compound  symmetry  system  method  remark  result  observed
MgCu2-type ScAl2  -  -  r2SCAN  -  resistivity at 300 K 16.5 μΩ cm  -
LuRu  Pm-3m, #221  -  LDA  -  density of states within about 0.4 eV of the Fermi level 0.942 states/eV per atom  -
HfP2  P6/mmm, #191  -  MACE-MPA-0 (machine-learned potential)  doubtful: the cell is unstable against strain in DFT  elastic constant C11 187.8 GPa; elastic constant C12 247.2 GPa; elastic constant C13 131.4 GPa; elastic constant C33 286.8 GPa; elastic constant C44 -8.96 GPa  -
B2PSb  R3m, #160  +2% (0001) biaxial strain  MACE-MPA-0+D3(BJ) (machine-learned potential)  -  energy relative to the unstrained cell 7.664 meV/atom; mean in-plane stress, positive in tension 4.152 GPa  -
rock-salt TiC  -  at a pressure of 6 GPa  AM05  without LO-TO splitting  top optical phonon 568 cm⁻¹  -
NbC  Fm-3m  on the lattice of VC  r2SCAN  -  density of states within about 0.2 eV of the Fermi level 0.275 states/eV per atom; mean Fermi velocity 9.994 10⁵ m/s  -
D022 TaAl3  I4/mmm, #139  -  vdW-DF-cx  -  volume 15.9 Å³ per atom  volume 15.75 Å³/atom (293 K, diffraction)
PtAg2  P-3m1  on the lattice of PtCu2  PBEsol  -  resistivity at 300 K 1.3 μΩ cm  -
K2SrC2O6  R-3m, #166  -  PBEsol  -  lowest optical phonon at the zone centre (negative if imaginary) 63.12 cm⁻¹; mean electronic relative permittivity 2.549; long-wavelength refractive index (mean over directions) 1.597; birefringence (extraordinary less ordinary index) -0.163  -
Li3AgBr4  Pm-3m, #221  -  PBEsol  -  density 4.391 g/cm³; mean distance to the nearest neighbour 2.767 Å; lattice constant a 5.534 Å; mean distance from Ag to its 6 nearest neighbours 2.767 Å; mean distance from Li to its 6 nearest neighbours 2.767 Å  -
CdZn2S3  P3m1, #156  -  Stillinger-Weber (force field)  -  volume 21.4 Å³ per atom  -
MoSTe  F-43m, #216  -  HSE06  -  calculated band gap 0.00 eV  -